Calculated properties

compound & space group & functional & theoretical energy band gap [eV] & lab value \\
\hline
rhombohedral Th3N4 & R-3m & r2SCAN+rVV10 & 1.73 & band gap = 1.7 eV \\
VMn2As & Fm-3m & DFT (r2SCAN) & 0.00 & - \\
triclinic NiGaF6 & P-1 & r2SCAN+U & 1.23 & - \\
α-SrSi2 & - & HSE06 with spin-orbit coupling & 0.00 & band gap = 0.04 eV (infrared optical conductivity) \\
orthorhombic Ba3Zr4O11 & Cmmm & hybrid DFT (HSE06) & 4.48 & - \\
hexagonal KAgTe & P63/mmc & DD-r2SCANH with spin-orbit coupling & 1.60 & - \\
tetragonal Li6AsF3 & P4/nmm & hybrid DFT (HSE06) & 1.55 & - \\
orthorhombic Cu3PSeS3 & Pmn21 & DD-r2SCANH with spin-orbit coupling & 1.78 & band gap = 2.06 eV (photoelectrochemical analysis) \\
NiMo2O6 & Pnnm & r2SCAN+U & 1.15 & - \\
rhombohedral Y2GeI2 & R-3m & hybrid DFT (HSE06) & 0.54 & - \\
BaH2BO3(OH) & P21 & r2SCAN+rVV10 & 5.92 & - \\
tetragonal CdInAlTe4 & I-4 & HSEsol & 1.97 & - \\
cubic Cs2PoI6 & Fm-3m & DD-RSH-CAM with spin-orbit coupling & 2.21 & - \\
hexagonal Ba3MnSe5 & P63/m & r2SCAN+rVV10 & 0.42 & - \\
orthorhombic LiBaBr3 & Ama2 & hybrid DFT (HSE06) & 5.27 & - \\
monoclinic CsNp2O7 & Pc & DFT (r2SCAN) & 0.54 & - \\
trigonal SrCa2Bi2 & P-3m1 & r2SCANh & 1.82 & - \\
tetragonal LaMnSiH & P4/nmm & DFT (r2SCAN) & 0.00 & - \\
LaAuGa & Pnma & DFT (r2SCAN) & 0.00 & - \\
Ba2Cu2Te2Se & R-3m & DFT-PBE & 0.66 & - \\
ScCrRh6C & F-43m & DFT-PBE & 0.00 & - \\
orthorhombic IrPS & Pca21 & hybrid DFT (HSE06) & 2.54 & - \\
CsTaSe3 & Cmc21 & hybrid DFT (HSE06) & 0.46 & - \\
monoclinic La(OH)3·H2O & Cm & r2SCAN+D4 & 4.82 & - \\
tetragonal LaPt2GeSi & P4/nmm & DFT (r2SCAN) & 0.00 & - \\
orthorhombic K2AgTaS4 & Fddd & DFT-PBE & 2.47 & - \\
beta-Ag3VO4 & - & hybrid DFT (HSE06) & 1.99 & - \\
tetragonal MnSn2F6 & P42/m & r2SCAN+U & 3.40 & - \\
tetragonal CsAlF4 & I41/amd & hybrid DFT (HSE06) & 8.98 & - \\
tetragonal TlSn2I5 & I4/mcm & HSE06+D3 & 1.88 & band gap = 2.14 eV (indirect) \\
monoclinic PbBiO2F & Pm & hybrid DFT (HSE06) & 3.26 & - \\
monoclinic Ba2Mn3O8 & C2/m & DFT (r2SCAN) & 1.82 & - \\